Calculated properties

crystal & space group & theory & remark & result & experiment \\
\hline
Mg4Zn3O7 & R3m, No. 160 & MACE-MPA-0 (machine-learned potential) & - & Voigt–Reuss–Hill shear modulus 81.67 GPa; polycrystalline Young's modulus (Hill) 209.5 GPa; relative energy vs. the R-3m ordering with 43% heteroatomic pairs 1.574 meV per atom; Poisson's ratio (Voigt–Reuss–Hill average) 0.283; polycrystalline longitudinal sound velocity 7.441 km s⁻¹; S-wave velocity of the polycrystalline material 4.096 km s⁻¹ & - \\
CaHfLi2Sn4 & P4/mmm & rev-vdW-DF2 & - & Voigt–Reuss–Hill shear modulus 22.20 GPa; polycrystalline Young's modulus (Hill) 57.58 GPa; elastic stiffness coefficient c11 70.52 GPa; elastic stiffness coefficient c12 34.87 GPa; elastic stiffness coefficient c13 31.38 GPa; elastic stiffness coefficient c33 90.82 GPa & - \\
Li8TiO6 & P63cm, No. 185 & DFT-r2SCAN & - & Voigt–Reuss–Hill shear modulus 52.83 GPa; polycrystalline Young's modulus (Hill) 129.6 GPa; elastic stiffness coefficient c11 144.1 GPa; elastic stiffness coefficient c12 50.90 GPa; elastic stiffness coefficient c13 46.51 GPa & - \\
InGa2P2As & P3m1, No. 156 & PET-MAD-S 1.6 (machine-learned potential) & - & Voigt–Reuss–Hill shear modulus 38.53 GPa; polycrystalline Young's modulus (Hill) 97.24 GPa; elastic stiffness coefficient c11 122.1 GPa; elastic stiffness coefficient c12 40.39 GPa; elastic stiffness coefficient c13 35.24 GPa; elastic stiffness coefficient c33 147.7 GPa & - \\
rock-salt ZnO & - & DFT-PBEsol & - & Voigt–Reuss–Hill shear modulus 69.21 GPa; polycrystalline Young's modulus (Hill) 184.8 GPa; Poisson's ratio (Voigt–Reuss–Hill average) 0.335; polycrystalline longitudinal sound velocity 6.353 km s⁻¹; S-wave velocity of the polycrystalline material 3.162 km s⁻¹; θD from the mean sound velocity 494.3 K & ZnO (P63mc): Young's modulus = 119 GPa (ceramic, 298 K, 0.5% porosity), longitudinal speed of sound = 6.4 km/s (300 K), transverse speed of sound = 2.86 km/s (298 K), Debye temperature = 416 K; ZnO (hexagonal, P63mc): shear modulus = 45 GPa (293 K, polycrystal average from single-crystal data), Poisson's ratio = 0.358 (293 K, polycrystal average from single-crystal data) \\
Ta5MoN6 & Pmm2 & PET-OMAD-S (machine-learned potential) & - & Voigt–Reuss–Hill shear modulus 197.0 GPa; polycrystalline Young's modulus (Hill) 490.9 GPa; Poisson's ratio (Voigt–Reuss–Hill average) 0.246; polycrystalline longitudinal sound velocity 6.401 km s⁻¹; S-wave velocity of the polycrystalline material 3.713 km s⁻¹; θD from the mean sound velocity 560.1 K & - \\
CdZn3S4 & P3m1 & DFT-PBEsol & - & Voigt–Reuss–Hill shear modulus 27.68 GPa; polycrystalline Young's modulus (Hill) 73.66 GPa; elastic stiffness coefficient c11 108.4 GPa; elastic stiffness coefficient c12 54.52 GPa; elastic stiffness coefficient c13 46.86 GPa & - \\
CoPdGeSi & P21, No. 4 & PET-OMat-S (machine-learned potential) & - & Voigt–Reuss–Hill shear modulus 45.31 GPa; polycrystalline Young's modulus (Hill) 121.6 GPa & - \\
open-framework Si (Si24) & - & EDIP (force field) & - & Voigt–Reuss–Hill shear modulus 25.66 GPa; polycrystalline Young's modulus (Hill) 70.42 GPa; relative energy (diamond lattice taken as zero) 176.1 meV per atom; Poisson's ratio (Voigt–Reuss–Hill average) 0.372; empirical Vickers hardness estimate 3.875 GPa; polycrystalline longitudinal sound velocity 7.763 km s⁻¹ & Si (Fd-3m): shear modulus = 67 GPa (polycrystal, 298 K), Poisson's ratio = 0.23 (substrate), Vickers hardness = 12 GPa; Si (cubic, Fd-3m): longitudinal speed of sound = 9 km/s; Si (diamond, Fd-3m): Young's modulus = 160 GPa \\
LiScN2F2 & P21/c, No. 14 & PET-MAD-S 1.6 (machine-learned potential) & - & Voigt–Reuss–Hill shear modulus 35.27 GPa; polycrystalline Young's modulus (Hill) 87.77 GPa & - \\
Nb4WC2N3 & P-6m2 & MACE-MPA-0 (machine-learned potential) & - & Voigt–Reuss–Hill shear modulus 156.5 GPa; polycrystalline Young's modulus (Hill) 414.4 GPa; elastic stiffness coefficient c11 643.0 GPa; elastic stiffness coefficient c12 279.1 GPa; elastic stiffness coefficient c13 247.2 GPa; elastic stiffness coefficient c33 696.0 GPa & - \\
Ge5SiN8 & I-4 & PET-OMat-S (machine-learned potential) & - & Voigt–Reuss–Hill shear modulus 107.4 GPa; polycrystalline Young's modulus (Hill) 271.8 GPa; elastic stiffness coefficient c11 279.9 GPa; elastic stiffness coefficient c12 151.0 GPa; elastic stiffness coefficient c13 148.5 GPa; elastic stiffness coefficient c33 280.5 GPa & - \\
B20 CoGe & P213 & DFT (LDA) & - & Voigt–Reuss–Hill shear modulus 88.95 GPa; polycrystalline Young's modulus (Hill) 230.3 GPa; elastic stiffness coefficient c11 287.1 GPa; elastic stiffness coefficient c12 136.4 GPa; elastic stiffness coefficient c44 99.38 GPa & - \\
zinc-blende AlP & - & PET-OMat-S+D3(BJ) (machine-learned potential) & - & Voigt–Reuss–Hill shear modulus 47.66 GPa; polycrystalline Young's modulus (Hill) 121.1 GPa; elastic stiffness coefficient c11 130.4 GPa; elastic stiffness coefficient c12 66.63 GPa; elastic stiffness coefficient c44 62.42 GPa; Poisson's ratio (Voigt–Reuss–Hill average) 0.270 & - \\
GeC2O6 & C2, No. 5 & MACE-MPA-0+D3(BJ) (machine-learned potential) & - & Voigt–Reuss–Hill shear modulus 71.80 GPa; polycrystalline Young's modulus (Hill) 178.9 GPa; Poisson's ratio (Voigt–Reuss–Hill average) 0.246; polycrystalline longitudinal sound velocity 7.523 km s⁻¹; S-wave velocity of the polycrystalline material 4.367 km s⁻¹; θD from the mean sound velocity 682.6 K & - \\
Hg3STe2 & I-4m2, No. 119 & DFT-PBE & doubtful & Voigt–Reuss–Hill shear modulus 12.04 GPa; polycrystalline Young's modulus (Hill) 32.70 GPa; elastic stiffness coefficient c11 59.87 GPa; elastic stiffness coefficient c12 23.13 GPa; elastic stiffness coefficient c13 32.70 GPa; elastic stiffness coefficient c33 47.01 GPa & - \\
beta′-AgZn & Pm-3m, No. 221 & MACE-MPA-0 (machine-learned potential) & - & Voigt–Reuss–Hill shear modulus 19.88 GPa; polycrystalline Young's modulus (Hill) 55.44 GPa; elastic stiffness coefficient c11 93.00 GPa; elastic stiffness coefficient c12 84.51 GPa; elastic stiffness coefficient c44 47.83 GPa; structural energy difference relative to the P4/mmm form 0.00 meV per atom & C11 = 101.9 GPa (ultrasonic pulse-echo data of Matsuo 1980), C44 = 54.8 GPa (ultrasonic pulse-echo data of Matsuo 1980) \\
Mg2SnSiN4 & I-4, No. 82 & SevenNet-0 (machine-learned potential) & - & Voigt–Reuss–Hill shear modulus 72.70 GPa; polycrystalline Young's modulus (Hill) 185.8 GPa; elastic stiffness coefficient c11 200.6 GPa; elastic stiffness coefficient c12 99.24 GPa; elastic stiffness coefficient c13 116.3 GPa; elastic stiffness coefficient c33 188.3 GPa & - \\
Ti3TaSi4 & Pmmm, No. 47 & MACE-MPA-0 (machine-learned potential) & - & Voigt–Reuss–Hill shear modulus 57.74 GPa; polycrystalline Young's modulus (Hill) 153.3 GPa & - \\
BAs & P63/mmc, No. 194 & GFN1-xTB (tight binding) & - & Voigt–Reuss–Hill shear modulus 40.20 GPa; polycrystalline Young's modulus (Hill) 102.3 GPa; elastic stiffness coefficient c11 402.2 GPa; elastic stiffness coefficient c12 156.6 GPa; elastic stiffness coefficient c13 0.21 GPa; elastic stiffness coefficient c33 24.68 GPa & BAs (cubic, F-43m): Young's modulus = 388 GPa (single crystal); BAs (zincblende, F-43m): shear modulus = 128 GPa (single crystal, averaged) \\
LaMnFe & Imma, No. 74 & MACE-MPA-0 (machine-learned potential) & - & Voigt–Reuss–Hill shear modulus 17.21 GPa; polycrystalline Young's modulus (Hill) 48.06 GPa & - \\
Pt4NiAl5 & P3m1 & SevenNet-l3i5 (machine-learned potential) & - & Voigt–Reuss–Hill shear modulus 19.29 GPa; polycrystalline Young's modulus (Hill) 55.24 GPa; elastic stiffness coefficient c11 132.7 GPa; elastic stiffness coefficient c12 128.1 GPa; elastic stiffness coefficient c13 125.1 GPa; elastic stiffness coefficient c33 250.4 GPa & - \\
ordered Si0.5Ge0.5 & Imm2, No. 44 & DFT-r2SCAN & - & Voigt–Reuss–Hill shear modulus 62.15 GPa; polycrystalline Young's modulus (Hill) 149.4 GPa; Poisson's ratio (Voigt–Reuss–Hill average) 0.202; empirical Vickers hardness estimate 9.385 GPa; polycrystalline longitudinal sound velocity 6.523 km s⁻¹ & - \\
ZrPtS2Te2 & Cm, No. 8 & PET-MAD-S 1.6 (machine-learned potential) & - & Voigt–Reuss–Hill shear modulus 16.89 GPa; polycrystalline Young's modulus (Hill) 44.06 GPa & - \\
RbAgCuBr4 & P42/mmc & MACE-MPA-0 (machine-learned potential) & - & Voigt–Reuss–Hill shear modulus 7.94 GPa; polycrystalline Young's modulus (Hill) 20.38 GPa; highest zone-center phonon frequency of the computed cell 183.1 1/cm; configurational energy (I-4m2 ordering taken as zero) 0.017 meV per atom; Poisson's ratio (Voigt–Reuss–Hill average) 0.283 & - \\
ordered ZnS0.5Te0.5 & P3m1, No. 156 & PET-MAD-S 1.6+D3(BJ) (machine-learned potential) & - & Voigt–Reuss–Hill shear modulus 27.94 GPa; polycrystalline Young's modulus (Hill) 72.68 GPa; elastic stiffness coefficient c11 98.81 GPa; elastic stiffness coefficient c12 42.73 GPa; elastic stiffness coefficient c13 35.98 GPa; elastic stiffness coefficient c33 121.1 GPa & - \\
Ta3Pb & Pm-3n, No. 223 & PET-OMAD-S (machine-learned potential) & - & Voigt–Reuss–Hill shear modulus 42.33 GPa; polycrystalline Young's modulus (Hill) 117.5 GPa; elastic stiffness coefficient c11 303.3 GPa; elastic stiffness coefficient c12 109.0 GPa; elastic stiffness coefficient c44 22.41 GPa & - \\
cubic double perovskite Sr2MgMoO6 & - & DFT-PBE & - & Voigt–Reuss–Hill shear modulus 79.48 GPa; polycrystalline Young's modulus (Hill) 197.8 GPa; elastic stiffness coefficient c11 229.1 GPa; elastic stiffness coefficient c12 78.84 GPa; elastic stiffness coefficient c44 82.54 GPa & - \\
cubic VC & - & PET-OMAD-S (machine-learned potential) & - & Voigt–Reuss–Hill shear modulus 177.5 GPa; polycrystalline Young's modulus (Hill) 440.6 GPa; elastic stiffness coefficient c11 587.2 GPa; elastic stiffness coefficient c12 131.8 GPa; elastic stiffness coefficient c44 150.1 GPa; Poisson's ratio (Voigt–Reuss–Hill average) 0.241 & shear modulus = 157 GPa (298 K), Young's modulus = 422 GPa, Poisson's ratio = 0.22 (298 K) \\
Al4Bi2AsSb & P-42m & PET-OMAD-S (machine-learned potential) & - & Voigt–Reuss–Hill shear modulus 24.80 GPa; polycrystalline Young's modulus (Hill) 63.54 GPa; elastic stiffness coefficient c11 70.81 GPa; elastic stiffness coefficient c12 36.60 GPa; elastic stiffness coefficient c13 37.19 GPa; elastic stiffness coefficient c33 71.89 GPa & - \\
CaMg2Sb2 & P-3m1 & PBE+D3(BJ) & - & Voigt–Reuss–Hill shear modulus 28.89 GPa; polycrystalline Young's modulus (Hill) 71.33 GPa; elastic stiffness coefficient c11 86.16 GPa; elastic stiffness coefficient c12 30.91 GPa; elastic stiffness coefficient c13 24.47 GPa & - \\
GeSb & Fm-3m, No. 225 & PET-OMat-S (machine-learned potential) & - & Voigt–Reuss–Hill shear modulus 19.42 GPa; polycrystalline Young's modulus (Hill) 53.06 GPa; elastic stiffness coefficient c11 125.5 GPa; elastic stiffness coefficient c12 36.09 GPa; elastic stiffness coefficient c44 10.25 GPa; Poisson's ratio (Voigt–Reuss–Hill average) 0.366 & - \\